Simulation summary

crystal & symmetry & case & theory & volume [Å³ per atom] & measured \\
\hline
trigonal InAlPAs & P3m1, no. 156 & (0001)-plane biaxial strain: +0.5% & SevenNet-0+D3(BJ) (machine-learned potential) & 24 & - \\
monoclinic AgCd2AlO4 & P2/m, no. 10 & - & PBE & 12 & - \\
orthorhombic V3GeTe5Se & Fmm2, no. 42 & - & PBE & 21 & - \\
rhombohedral BiFeO3 & R3c & at 1.5 GPa & PBE & 13 & BiFeO3 (R3c) at ambient pressure: volume = 12.36 Å³/atom (296 K, diffraction) \\
monoclinic ScCu3In2O6 & C2/m, no. 12 & -0.75% strain applied along the [100] axis & PBE & 14 & - \\
NbMo & Pm-3m & - & MS2 & 16 & - \\
B3 aluminum monophosphide & - & (110)-plane biaxial strain: -0.5% & LDA & 20 & - \\
L12 Pt3Sn & - & P = 6 GPa & PBE & 16 & Pt3Sn (Pm-3m) at ambient pressure: volume = 16.00 Å³/atom (diffraction) \\
PbCaRu2O6 & I-42m & - & MACE-MPA-0 (machine-learned potential) & 12 & - \\
monoclinic MgSnC2N4 & C2/m, no. 12 & - & PET-OMAD-S (machine-learned potential) & 13 & - \\
tetragonal MgY2O4 & I4/mmm, no. 139 & - & PBEsol & 12 & - \\
Sb2S3 & C2/m & +3% biaxial strain in the (001) plane & r²SCAN+D3(BJ) & 26 & unstrained Sb2S3 (Pnma): volume = 24.33 Å³/atom (225 K, diffraction) \\